Simulation summary

DFT (r2SCAN) gives a Hf dopant on a Ta site (Hf_Ta) in TaRu3Al2 (P4/mmm) (1 of 4 replaced) an a of 3.077 Å, a c-axis length of 9.032 Å, a ⟨d⟩ from the doped site to its 8 NNs of 2.695 Å and an atomic volume change ΔΩ/Ω0 of 0.555 %.
hybrid DFT (HSE06) predicts that La substituting for Ba in BaCa2Au2 (Cmc21) (1 in 6) has a DOS near EF (about ±0.4 eV) of 0.570 states/eV per atom.
DFT (r2SCAN) gives a Ti dopant on a Ga site (Ti_Ga) in MnGaGe (P4/nmm) (1 of 8 replaced) (remark: doubtful) a DOS near EF (about ±0.4 eV) of 0.463 states/eV per atom, a spin polarisation of the electronic states near the Fermi level of -20.44 %, a net μ_spin per cell of 23.54 μB and a largest local magnetic moment (spin contribution) of 3.433 μB.
rVV10 gives a 2D slab of boron monoselenide (Fmm2) (4 monolayers) an E_vac − E_VBM of 5.3 eV.
DFT (r2SCAN) predicts that a Lu dopant on a Ti site (Lu_Ti) in C15 TiCr2 (1 of 8 replaced) has a substitution energy E_sub of 1.6 eV.
DFT (r2SCAN) predicts that an In dopant on a W site (In_W) in WRh3 (P6_3/mmc) (1 of 6 replaced) has an a of 5.472 Å, a c-axis length of 4.379 Å, a ⟨d⟩ from the doped site to its 12 NNs of 2.768 Å and an atomic volume change ΔΩ/Ω0 of 1.092 %.
Experiment gives BAs (F-43m) a band gap of 1.82 eV (cubic (zinc blende), single crystal, 300 K, UV-visible absorption). GW (G0W0 from PBE) gives cubic BAs (F-43m) a calculated energy gap of 1.8 eV.
hybrid DFT (HSE06) gives a (100) slab of PdAu2Sn6 (C2/m) (20.2 Å thick layer) a calculated energy gap of 0.0 eV.
DFT (r2SCAN) predicts that a (11-20) slab of In3Al2Sb5 (R3m) (4.5 Å thick layer) has an E_vac − E_VBM of 5.2 eV.
PBEsol+D3(BJ) gives an Au dopant on a Mg site (Au_Mg) in barium magnesium fluoride (Cmcm) (1 of 4 replaced) (remark: doubtful: it includes the strain energy of another functional's geometry) a substitution energy E_sub of 9.4 eV.
r2SCAN+rVV10 predicts that a Fe dopant on a Ni site (Fe_Ni) in CoNi2Ga6 (P-3m1) (1 of 8 replaced) has a DOS near EF (about ±0.4 eV) of 0.483 states/eV per atom, a spin polarisation of the electronic states near the Fermi level of 0.68 % and a largest local magnetic moment (spin contribution) of 2.179 μB.
When undoped CdSnP2 (chalcopyrite, I-42d) is measured, the band gap is 1.17 eV. DD-r2SCANH predicts that a F dopant on a P site (F_P) in cadmium tin phosphide chalcopyrite (1 of 16 replaced) has a calculated maximum bandgap in the neighbourhood of the Fermi energy of 1.202 eV and a calculated ε(lowest unoccupied) − ε(highest occupied) of 1.202 eV.
r2SCAN+SOC predicts that NbW5CN5 (Pm) (remark: doubtful: it includes the strain energy of another functional's geometry) has a formation energy of -0.4 eV per atom.
hybrid DFT (HSE06) gives a neutral Ir vacancy (V_Ir) in Sr2IrGe (Amm2) (32-atom supercell) a DOS near EF (about ±0.4 eV) of 0.454 states/eV per atom.
optB88-vdW predicts that a Bi dopant on a Ta site (Bi_Ta) in TaNb3Mo (P-1) (1 of 6 replaced) has a DOS near EF (about ±0.4 eV) of 1.003 states/eV per atom.
r2SCAN+D3(BJ)-ATM gives the (110) surface of Rb2Cd2SSe2 (C2/m) (8.1 Å film) a conduction band minimum below the vacuum level of 2.1 eV.